crystal	symmetry	functional	electron-phonon coupling λ	lab value
trigonal intermetallic BaSr2	P-3m1	linear response in PBEsol	0.21	-
Ba5SrPtHg2	I4mm	linear response in PBEsol	0.37	-
orthorhombic intermetallic YCu3Ga2	Cmmm	linear response in PBEsol	0.36	-
NaCaC2	Imm2	linear response in PBEsol	0.25	-
cubic platinum cadmium antimonide PtCdSb	F-43m	linear response in PBEsol	0.40	-
Nb6PtCd	Pm-3	linear response in PBEsol	1.52	-
cubic intermetallic MgAl3	Pm-3m	linear response in PBEsol	0.40	-
orthorhombic intermetallic Ti2Al3	Fdd2	linear response in PBEsol	0.24	-
tetragonal thorium bismuth antimonide ThBiSb	I4/mmm	linear response in PBEsol	0.24	-
HfTaNb4	P-3m1	linear response in PBEsol	1.35	-
tetragonal lithium copper silicide Li5CuSi2	P-4m2	linear response in r2SCAN	0.36	-
tetragonal intermetallic CaZnAl3	I4mm	linear response in PBEsol	0.21	-
cubic intermetallic Sc2BeAl	Fm-3m	linear response in r2SCAN	0.25	-
tetragonal intermetallic LaNb3Pb	P4/nmm	linear response in r2SCAN	0.81	-
hexagonal intermetallic LaAgCd	P-62m	linear response in r2SCAN	0.80	-
tetragonal barium iridium phosphide BaIr2P2	I4/mmm	linear response in PBEsol	0.56	-
RaPdCd	P-62m	linear response in PBEsol	0.38	-
hexagonal intermetallic SrTl2	P6_3/mmc	linear response in r2SCAN	0.25	-
hexagonal calcium carbide CaC6	P6/mmm	linear response in PBEsol	1.01	CaC6 (R-3m): electron–phonon coupling constant = 0.6 (by McMillan's formula, McMillan formula)
cubic intermetallic Ta7Ga	Im-3m	linear response in PBEsol	0.83	-
tetragonal YRhGeH	P4/nmm	linear response in PBEsol	0.44	-
tetragonal lanthanum technetium gallium boride LaTc2Ga2B	P4/mmm	linear response in PBEsol	0.32	-
Hf4PdAl	I422	linear response in PBEsol	0.88	-
cubic magnesium cobalt hydride Mg2CoH6	Fm-3m	linear response in PBEsol	0.66	-